Calculated properties

Within r2SCAN meta-GGA, TlCr(SO4)2 (P-3m1) is found to have a mean atomic volume of 15.0 Å³/atom.
Within DFT (PBE), SmNi2Zn (R-3m) is found to have a mean atomic volume of 15.9 Å³/atom.
BaMg4Ge2 (P42/mnm) was studied in r2SCAN meta-GGA, where its mean atomic volume equals 24.2 Å³/atom.
Within r2SCAN meta-GGA, terbium niobate (C2/m) is found to have a mean atomic volume of 15.4 Å³/atom. Experiment gives TbNbO4 (C2/c) a volume of 12.99 Å³/atom (296 K, diffraction).
Os3Ir2Be3B (Amm2) was studied in r2SCAN meta-GGA, where its mean atomic volume equals 11.1 Å³/atom.
TaNiP (P-62m) was studied in DFT (PBE), where its mean atomic volume equals 13.1 Å³/atom.
Bi2S11 (P-1) was studied in r2SCAN meta-GGA, where its mean atomic volume equals 27.5 Å³/atom.
Na6MgSeS3 (Cmc21) was studied in r2SCAN meta-GGA, where its mean atomic volume equals 22.9 Å³/atom.
sodium alanate (C2/m) was studied in DFT (PBE), where its mean atomic volume equals 20.7 Å³/atom. In the lab, NaAlH4 (I41/a) shows a volume of 11.92 Å³/atom (diffraction).
Within r2SCAN meta-GGA, Cs2BiClF4 (P4/mmm) is found to have a mean atomic volume of 22.6 Å³/atom.
Within r²SCANh, wurtzite CdS (P63mc) is found to have a mean atomic volume of 25.3 Å³/atom. In experiments on CdS (P63mc), the volume is 25.12 Å³/atom (diffraction).
Cs2RbAu(N3)2 (C2/m) was studied in r²SCAN+rVV10, where its mean atomic volume equals 22.4 Å³/atom.
K2SnP2 (Ibam) was studied in DFT (PBE), where its mean atomic volume equals 32.3 Å³/atom.
Within r2SCAN meta-GGA, La2CoGaO6 (R-3) is found to have a mean atomic volume of 11.3 Å³/atom.
MnCr2O8 (Pnnm) was studied in r²SCAN+U, where its mean atomic volume equals 13.4 Å³/atom.
Within r2SCAN meta-GGA, rock-salt cesium hydride is found to have a mean atomic volume of 32.4 Å³/atom. Experimentally, CsH (Fm-3m) has a volume of 32.40 Å³/atom (diffraction).
Cs3AgSn4 (Pmmn) was studied in r2SCAN meta-GGA, where its mean atomic volume equals 44.3 Å³/atom.
Within r2SCAN meta-GGA, K2PdSb2 (Cmcm) is found to have a mean atomic volume of 33.0 Å³/atom.
Rb2PdSe2 (Immm) was studied in r²SCAN+rVV10, where its mean atomic volume equals 28.8 Å³/atom.
LuAuAl (P-62m) was studied in DFT (PBEsol), where its mean atomic volume equals 19.4 Å³/atom.
Within r2SCAN meta-GGA, Mn2RuBe3 (P-3m1) is found to have a mean atomic volume of 10.6 Å³/atom.
FeIn2O5H (C2/c) was studied in r²SCAN+rVV10, where its mean atomic volume equals 10.8 Å³/atom.
Within r2SCAN meta-GGA, B2 AuZn (Pm-3m) is found to have a mean atomic volume of 15.6 Å³/atom. In experiments on it, the volume is 15.48 Å³/atom (diffraction).
Within r²SCAN+rVV10, TlSrI3 (Pnma) is found to have a mean atomic volume of 40.1 Å³/atom.